crystal & space group & case & functional & remark & result & observed \\
\hline
IrNi3Si5Zr3 & #160 & - & PBEsol & - & calculated energy gap 0.00 eV & - \\
ZnCd3S4 & I-42m & - & PBEsol & - & volume 23.1 Å³ per atom & - \\
AgYF4 & P4/mmm & on the lattice of AgSbF4 & RS-DDH & - & calculated smallest direct gap 6.635 eV; median ħω of optical transitions 15.88 eV & - \\
AgAlO8Se2 & #12 & 6 GPa & HSE06 & - & calculated energy gap 3.84 eV & - \\
CuCN (copper(I) cyanide) & #160 & - & rev-vdW-DF2 & - & electron effective mass m* 0.57 m_e & - \\
Ag2CO3 (silver carbonate) & #11 & +1% uniaxial deformation along [001] & PBEsol & doubtful: it relaxed to a cell whose proportions differ from the given one's by over 8% & volume 12.3 Å³ per atom & unstrained Ag2CO3 (P21/m): volume = 12.57 Å³/atom (diffraction) \\
SnTe2 (tin ditelluride) & #186 & (0001) in-plane biaxial strain of -2% & LDA (VWN) & - & density of states N(E) averaged over approximately EF ± 0.2 eV 0.513 states/eV per atom & - \\
Cd4Se5Zn & #82 & (001) in-plane biaxial strain of -1.2% & HSE06 & - & lattice constant a 9.451 Å; unit cell dimension c 6.154 Å; density ρ 5.497 g/cm^3; average nearest-neighbor distance 2.560 Å; smallest first-neighbour distance of zinc 2.473 Å; distance from Zn to its farthest first-shell neighbor 2.473 Å & - \\
At2Cl2Cs2Sn & #139 & - & AM05 & - & calculated energy gap 1.50 eV & - \\
simple cubic antimony & - & - & PBEsol & - & B0 63 GPa & Sb (R-3m): bulk modulus = 36.9 GPa (piston displacement) \\
Al4Cu2Nb3 & #12 & - & r²SCAN & - & calculated energy gap 0.00 eV & - \\
AlAsNiSe & #160 & - & RPA@r²SCAN & doubtful: it includes the strain energy of another functional's geometry & formation energy per atom -0.34 eV per atom & - \\
AgH6IrLi2 & #164 & (0001) in-plane biaxial strain of +0.5% & vdW-DF2 & - & calculated energy gap 2.49 eV & - \\
CoCuTi2 & #123 & - & LDA & - & total magnetic moment per atom 0.00 μB/atom & - \\
CrHf3N8Sc3 & #166 & - & r²SCAN & - & density of states N(E) averaged over approximately EF ± 0.4 eV 0.229 states/eV per atom; spin polarisation near the Fermi level 69.30 %; largest on-site spin moment 2.241 Bohr magnetons & - \\
Sr2Ta2O7 & Cmc21 & - & r²SCAN & doubtful & reciprocal of the direction-averaged inverse hole effective mass 1.897 m_e & - \\
Au5HfY4 & #123 & - & HSE06 & doubtful & density of states N(E) averaged over approximately EF ± 0.2 eV 0.496 states/eV per atom & - \\
BiS3ScSe2Sn2 & #8 & - & PBEsol & - & reciprocal of the direction-averaged inverse hole effective mass 0.259 m_e & - \\
BIr6Y2 & #225 & (001) in-plane biaxial strain of +1% & PBEsol & - & volume 15.2 Å³ per atom & - \\
Ba2LuRuO6 & Fm-3m & started as R-3 & SOGGA & not the ground state & calculated energy gap 0.00 eV & - \\
C2P2O6Te2 & C2/c & at 6 GPa & rVV10 & - & reciprocal of the direction-averaged inverse hole effective mass 0.318 m_e & - \\
Al2Co5In & #65 & - & PBEsol & - & volume 12.0 Å³ per atom & - \\
W2ReTe4Se2 & P3m1 & - & HSE06 & - & calculated energy gap 0.00 eV & - \\
Ag2CaGeS4 & #121 & -1.5% uniaxial deformation along [001] & PET-MAD-S 1.6 (machine-learned potential) & - & volume 21.5 Å³ per atom & - \\